{"compound": "monoclinic NaLaMgWO6", "space_group": "C2/m", "method": "hybrid DFT (HSE06)", "net spin moment [μB per atom]": 0.0}
{"compound": "rhombohedral RbTlO2", "space_group": "R-3m", "method": "r²SCAN+rVV10", "shear modulus of elasticity [GPa]": 32, "Young modulus [GPa]": 86}
{"compound": "orthorhombic LiInSe2 (lithium selenoindate)", "space_group": "C222", "system": "NSP calculation", "method": "DFT (r2SCAN)", "enthalpy of formation [eV per atom]": -1.0}
{"compound": "hexagonal FeInO3", "method": "r²SCAN+U", "cell volume per atom [Å^3/atom]": 12, "measured": "volume = 11.67 Å³/atom (296 K, diffraction)"}
{"compound": "tetragonal BaRuSi", "space_group": "P4/nmm", "method": "DFT (r2SCAN)", "D_calc [g/cm3]": 4.98, "ΔE vs. competing phases [meV per atom]": -30, "cohesive energy (E_coh) [eV per atom]": 4.96, "electronic DOS g(E_F) [per eV per atom]": 0.56}
{"compound": "WO2Cl2", "space_group": "Cc", "method": "r²SCAN+rVV10", "bulk modulus B_0 [GPa]": 33}
{"compound": "tetragonal PaF5 (protactinium(V) fluoride)", "space_group": "P4/nbm", "method": "r²SCAN+rVV10", "cell volume per atom [Å^3/atom]": 12}
{"compound": "monoclinic Mn2As2O7 (manganese(II) diarsenate)", "space_group": "C2/m", "method": "r²SCAN+U", "net spin moment [μB per atom]": 0.0}
{"compound": "tetragonal RbTlAu2S4", "space_group": "P4/mnc", "method": "hybrid DFT (HSE06)", "cell volume per atom [Å^3/atom]": 27}
{"compound": "HfZrN2", "space_group": "P63/mmc", "method": "DFT (r2SCAN)", "D_calc [g/cm3]": 10.45, "cohesive energy (E_coh) [eV per atom]": 7.32, "electronic DOS g(E_F) [per eV per atom]": 0.147}
{"compound": "orthorhombic YFO", "space_group": "Pnma", "method": "DFT-PBE", "max. atomic moment [Bohr magnetons]": 3.54, "volume magnetization μ_0M [T]": 0.00, "lowest energy among non-FM spin configurations, referenced to FM [meV per magnetic atom]": -185, "measured": "saturation magnetisation = 0.0106 T (orthorhombic perovskite, 293 K, canted magnetic structure)"}
{"compound": "monoclinic CsIn2CrCl6", "space_group": "Cm", "method": "r²SCAN+U", "calculated lowest direct bandgap [eV]": 1.32}